Simulation summary

formula; symmetry; system; functional; remark; result; experiment
Ba4 S1 Te3; Pm-3m; -; optB88-vdW; -; E_f -1.95 eV per atom; -
N1 Pb1 Sc1 Ti1; P-3m1; -; LDA; doubtful: it includes the strain energy of another functional's geometry; E_f -1.33 eV per atom; -
Cu6 Ti1 Y2; P6/mmm; -; AM05; doubtful: it includes the strain energy of another functional's geometry; E_f -0.02 eV per atom; -
O2 S1; Aea2; -; HSE06+BSE; -; "ground-state direct-exciton binding energy 4.208 eV; lowest dipole-allowed exciton energy 3.628 eV"; -
Ge1 Ir1; Pnma; -; r2SCAN; -; "volumetric mass density 14.03 g/cc; average nearest-neighbour interatomic distance 2.482 Å; a-axis length 5.573 Å; cell length b 3.584 Å; lattice parameter c 6.280 Å; average of the 6 shortest interatomic distances from the Ir site 2.536 Å"; a = 5.605, b = 3.484, c = 6.296 Å (orthorhombic MnP-type, Pnma setting, single crystal X-ray diffraction, on the paper's own axes)
Co1 Ir4; R-3m; -; r2SCAN; -; calculated bandgap 0.00 eV; -
Ba3RhC3N3; P63/m; -; r2SCAN; -; "a-axis length 9.265 Å; lattice parameter c 5.814 Å; volumetric mass density 4.556 g/cc; average nearest-neighbour interatomic distance 1.756 Å; smallest first-neighbour distance of barium 2.759 Å; longest Ba bond length in the first coordination shell 3.548 Å"; a = 9.233, c = 5.816 Å (293 K, synchrotron powder diffraction)
Ba1 K1 P1; F-43m; -; PET-MAD-S 1.6+D3(BJ) (machine-learned potential); -; cell volume per atom 36.0 Å³/atom; -
La4PtO8; Cmmm; -; PET-OMAD-S (machine-learned potential); -; lowest zone-center optical phonon frequency (negative if imaginary) -138.5 1/cm; -
Ag3 Au1 K4 S8 Zr2; C2; -; PBEsol; -; electron band mass 0.36 m_0; -
Ru4 Sc3 Zn1; R-3m; -; PET-OMat-S (machine-learned potential); -; B0 145 GPa; -
C1 La1 Nb1 Si2 V1; P4/mmm; -; MACE-MPA-0 (machine-learned potential); -; cell volume per atom 16.7 Å³/atom; -
Hg5ZnSTe5; P3m1; -; Stillinger-Weber (force field); -; "elastic tensor component C44 14.03 GPa; Poisson's ratio from the Hill-averaged bulk and shear moduli 0.346; longitudinal acoustic velocity (polycrystalline average) 2.998 km s⁻¹; transverse sound velocity vt of the polycrystalline aggregate 1.453 km s⁻¹; elastic-constant Debye temperature TD 154.5 K"; -
Fe2 Ga1 In1 Rh4; P4/mmm; -; LDA; -; magnetic moment per atom 1.02 μB per atom; -
C18H10Cl2; P-1; external pressure of 6 GPa; TASK; doubtful; electron band mass 4.22 m_0; -
Cd1 Mg1 Pd1 Zr1; F-43m; -; PET-OMat-S (machine-learned potential); -; E_f -0.39 eV per atom; -
GeSi8C; R3m; on the lattice of SnSi8C; r2SCAN; -; B0 80 GPa; -
CsRbLaRuO6; F-43m; -; MACE-MPA-0 (machine-learned potential); -; E_f -1.84 eV per atom; -
Cd1 Ir1 Sn2; Cmcm; -; PET-OMat-S (machine-learned potential); -; E_f -0.16 eV per atom; -
Ag1 Bi2 P1 Se2; I-4m2; -; sX-LDA; -; calculated bandgap 0.00 eV; -
Au1 Pb5 Sc1; P4/mmm; -; PBEsol; without LO-TO splitting; highest-frequency Γ mode without LO–TO splitting 112 1/cm; -
beta-MoGe2; I4/mmm; (100) in-plane biaxial strain of -1.2%; SG4; -; "N(E) within ~0.2 eV of EF 0.209 states/eV per atom; Fermi velocity averaged over the Fermi surface 4.084 10⁵ m/s; E_strained − E_unstrained 5.511 meV/atom; mean in-plane stress σ∥ (positive = tensile) -4.921 GPa"; -
Ag1 Ga3 Y2 Zn4; P-4m2; -; r2SCAN; -; B0 88 GPa; -
Au2 Ni1 Sn1; P4/mmm; -; LDA; -; E_f 0.04 eV per atom; -